Computed values

Compound & Space group & Case & observed & Theory & Remark & Highest Γ-point phonon frequency [cm⁻¹] \\
\hline
4H-carborundum & - & biaxially strained by +4.5% in the (0001) plane & unstrained SiC (3-layer polytype, F-43m): highest zone-centre phonon = 795 cm⁻¹ (Raman) & GGA-PBE & without LO-TO splitting & 859 \\
orthorhombic ordered Si0.25Ge0.75 & Cmcm & - & - & GFN1-xTB (tight binding) & without LO-TO splitting & 320 \\
trigonal ordered In0.75Ga0.25Te0.5Se0.5 & P3m1 & uniaxial ε_[1-100] = -4.5%, ε⊥ = 0 & - & r2SCAN+rVV10 & without LO-TO splitting & 260 \\
Ba2TaTiO6 & Fm-3m & - & - & MACE-MPA-0 (machine-learned potential) & without LO-TO splitting & 625 \\